Simulation summary

Formula, Space group, Case, Functional, Result, experimental value
HfW₂ZrSi₄, "Pm, #6", -, PBEsol, volume 15.5 Å3/atom, -
HfN, "P6₃/mmc, #194", -, LDA, bulk modulus K 303 GPa, HfN (Fm-3m): bulk modulus = 260 GPa
LiBiO3, R-3c, on the lattice of LiNbO3, PBE0@PBE, calculated energy gap 2.98 eV, unstrained LiBiO3 (Pccn): optical gap = 1.7 eV (diffuse reflectance)
InGaO3, C2/m, -, MACE-MPA-0 (machine-learned potential), volume 12.0 Å3/atom, InGaO3 (P63/mmc): volume = 11.42 Å³/atom (diffraction)